Calculated properties

crystal & symmetry & case & method & remark & result & observed \\
\hline
Mg2GdLi & I4/mmm, tetragonal & - & WC & - & calculated band gap 0.00 eV & - \\
LaScAl2O6 & P-3m1 & +1% uniaxial strain along [11-20] & optB88-vdW & - & calculated band gap 3.50 eV & - \\
Pt3Mg & I4/mmm & - & MACE-MPA-0 (machine-learned potential) & - & elastic constant C44 77.21 GPa; Poisson's ratio (Hill average) 0.326; longitudinal speed of sound in a polycrystal 3.896 km/s; transverse speed of sound in a polycrystal 1.982 km/s; elastic Debye temperature 264.7 K & - \\
Nb4P5 & I4/m, tetragonal & ε_biax = +0.5% in the (001) plane & GAM & - & density of states within about 0.2 eV of the Fermi level 0.485 states/eV per atom & - \\
Mn6FeInO2 & Fm-3m, cubic & ε_biax = -3.6% in the (001) plane & SCAN & - & net moment 2.40 μB per atom & - \\
NbRuCoAl & Pmmm, orthorhombic & - & r²SCAN & - & net moment 0.26 μB per atom & - \\
Sr2ZrRuO6 & Fm-3m, cubic & - & MACE-MPA-0 (machine-learned potential) & - & energy of formation -2.65 eV per atom & - \\
HfZrOsCo & F-43m, cubic & - & MACE-MPA-0 (machine-learned potential) & - & bulk modulus 180 GPa & - \\
LaSnO & P4/nmm, tetragonal & - & GGA-PBEsol & - & density 6.688 g/cm³; mean distance to the nearest neighbour 2.603 Å; lattice constant a 4.039 Å; lattice constant c 8.331 Å; mean distance from the La site to its 4 nearest neighbours 2.351 Å & - \\
Y2ScTiO6 & R-3, rhombohedral & - & LDA & doubtful: it includes the strain energy of another functional's geometry & energy of formation -3.68 eV per atom & - \\
ScCu2O4 & I41/a, tetragonal & - & GGA-PBEsol & - & transverse speed of sound in a polycrystal 3.195 km/s; elastic Debye temperature 501.1 K & - \\
silver antimony sulfide & Pnma, orthorhombic & - & rev-vdW-DF2 & - & energy of formation -0.27 eV per atom & AgSbS2 (phase not stated): formation enthalpy = -103 kJ/mol (298 K, EMF) \\
Cd4S3Se & Pc, monoclinic & - & HSE & - & calculated band gap 1.98 eV & - \\
wurtzite-stannite Cu2HgGeS4 & Pmn21, orthorhombic & ε_biax = +2.25% in the (010) plane & optB88-vdW & doubtful: the gap is so narrow that the bands may be crossed or inverted & calculated smallest direct gap 0.021 eV & unstrained Cu2HgGeS4 (high-temperature orthorhombic, Pmn21): band gap = 1.6 eV \\
ε-bismuth(III) oxide & - & - & GGA-PBEsol & - & volume 17.5 Å³ per atom & volume = 17.62 Å³/atom (293 K, diffraction) \\
Ti2Cl3Br3 & Amm2 & +3% biaxial strain in the (010) plane & r2SCAN+D3(BJ) & - & volume 27.1 Å³ per atom & - \\